In experiments on Fe2CoSi (F-43m), a = 5.64 Å (polycrystal, 295 K, powder X-ray diffraction). According to r2SCAN0, XA-type Fe2CoSi has a lattice parameter a of 5.739 Å.
In experiments on Cs2HgCl4 (Pnma), a = 9.82, b = 7.607, c = 13.422 Å (orthorhombic, 300 K, powder XRD, on the paper's own axes). According to optB88-vdW, caesium tetrachloromercurate (#62) has a lattice parameter a of 9.926 Å, a lattice parameter b of 7.476 Å and a length of lattice vector c of 13.172 Å.